Crystal & Space group & System & experimental value & Method & Cell volume per atom [Å^3/atom] \\
\hline
Ge2Se3Sn & P-3m1 & +2% biaxial strain in the (0001) plane & - & PET-MAD-S 1.6 (machine-learned potential) & 24.5 \\
Fe2InP & P21 & -2.4% biaxial strain in the (100) plane & - & GGA-PBEsol & 13.2 \\
wurtz-stannite AgCd2GaS4 & - & - & volume 23.30 Å³/atom (293 K, diffraction) & GGA-PBEsol & 22.9 \\
AuBrClNa & R3m & - & - & GGA-PBE & 30.4 \\
pre-perovskite O3PbTi & - & - & volume 14.65 Å³/atom (293 K, diffraction) & GGA-PBE & 15.3 \\
Ba2CuHgO4 & P4/mmm & +1.5% biaxial strain in the (001) plane & - & MACE-MPA-0 (machine-learned potential) & 19.4 \\
Ta3CN2 & Amm2 & -0.5% biaxial strain in the (001) plane & - & MACE-MPA-0 (machine-learned potential) & 11.5 \\
InTe2 & P-3m1 & -2% biaxial strain in the (001) plane & - & GGA-PBE & 30.3 \\
As3Ga6NPSb & Cm & +0.5% biaxial strain in the (010) plane & - & GGA-PBE & 22.0 \\
C2TaV & P-6 & - & - & GGA-PBE & 11.0 \\
Mn2Ti Laves phase & - & -2.4% biaxial strain in the (0001) plane & unstrained Mn2Ti (P63/mmc): volume 13.27 Å³/atom (diffraction) & GGA-PBE & 12.4 \\
In2NSb & Cm & -2.4% uniaxial strain along [100] & - & GGA-PBEsol & 22.9 \\
As2Nb3P2Ta & Pmm2 & +2.4% uniaxial strain along [001] & - & r²SCAN & 16.9 \\
beta′-AgZn & - & - & volume 15.72 Å³/atom (diffraction) & MACE-MPA-0 (machine-learned potential) & 16.1 \\
Ge3SnO8 & C2/m & - & - & rigid-ion Morse (force field) & 10.0 \\
Al2As5In3 & R3m & -1% biaxial strain in the (0001) plane & - & GFN1-xTB (tight binding) & 24.7 \\
AlN4ScY2 & R3m & R3m order with 10% unlike pairs & - & GGA-PBEsol & 12.0 \\
MoW2 & I4/mmm & - & - & PET-OMat-S (machine-learned potential) & 16.0 \\
CdO4Te & F-43m & at 1.5 GPa & - & r²SCAN & 30.5 \\
CdNaP & P63mc & - & - & DFT-LDA & 23.9 \\
MgSeSrTe & R3m & - & - & r²SCAN & 28.6 \\
CaCu2O2 & I41/amd & at 20 GPa & - & GGA-PBE & 11.3 \\
cubic HfO2 & Fm-3m & - & volume 11.15 Å³/atom (diffraction) & GGA-PBE & 11.0 \\
alpha-Ga2O3 & R-3c & - & Ga2O3 (C2/m): volume 10.44 Å³/atom (273 K, diffraction) & GGA-PBEsol & 9.7 \\
Ni3Pd & Fm-3m & at 6 GPa & - & MEAM (force field) & 11.7 \\
Ag5LiPb2 & Pm & - & - & GGA-PBEsol & 18.7 \\
cubic BaO3Zr & - & -1% biaxial strain in the (111) plane & unstrained BaO3Zr (Pm-3m): volume 14.73 Å³/atom (diffraction) & PET-MAD-S 1.6 (machine-learned potential) & 14.7 \\
Au2HfLi & Fm-3m & at 2 GPa & - & PET-OMat-S (machine-learned potential) & 17.4 \\
BeCdHgTe3 & P3m1 & -1.5% uniaxial strain along [1-100] & - & MACE-MPA-0 (machine-learned potential) & 31.9 \\
CO4Si & F-43m & - & - & r²SCAN & 13.2 \\
Sn2GeS3 & P-3m1 & - & - & GGA-PBEsol & 22.0 \\
rock salt SrTe & Fm-3m & -3.6% biaxial strain in the (111) plane & - & CHGNet 0.3.0 (machine-learned potential) & 36.9 \\